Calculated properties

We ran LDA on MoRuGe [P-6m2, no. 187] and found that its energy of formation is -0.19 eV/atom.
We ran MS-B86bl on Mg6PtGa2 [P-62m, no. 189] and found that its density of states within about 0.2 eV of the Fermi level is 0.326 states/eV per atom.
We ran PBEsol on InAl2PAs2 [I-4m2, no. 119] (at a pressure of 3 GPa) (remark: without LO-TO splitting) and found that its top optical phonon is 415 cm-1.
When WCu2Ni [P4/mmm, no. 123] is calculated with HSE06 (remark: without LO-TO splitting), the top optical phonon is 234 cm-1.
We ran PBEsol on CdMg4S4Se [I-4m2, no. 119] and found that its bulk modulus is 56 GPa.
When MnGa2S4 (C2/c) is measured, the volume is 20.77 Å³/atom (diffraction). When MnGa2S4 [I-4, no. 82] is calculated with PBEsol, the volume is 21.0 Å³/atom.
Experiment gives NbFeSb (F-43m) a band gap of 0.51 eV (at an unstated temperature, from high-temperature transport measurements). We ran evGW0@r2SCAN on half-Heusler NbFeSb and found that its calculated band gap is 0.22 eV.
We ran PBEsol on SrHg2In2 [I4/mmm, no. 139] and found that its lowest optical phonon at the zone centre (negative if imaginary) is 33.89 cm⁻¹.
We ran HSE06 on NaLiTeO4 [I-4, no. 82] (+2.4% uniaxial deformation along [110], cell otherwise fixed) and found that its calculated band gap is 4.80 eV.
We ran PET-OMAD-S (machine-learned potential) on AlRhF6 [R-3, no. 148] and found that its transverse speed of sound in a polycrystal is 3.168 km/s and its elastic Debye temperature is 461.5 K.
When Rh2PtNiAl4 [R-3m, no. 166] is calculated with LDA, the energy of formation is -0.91 eV/atom.
When KBaBO3 [C2/m] is calculated with PBEsol, the bulk modulus is 66 GPa.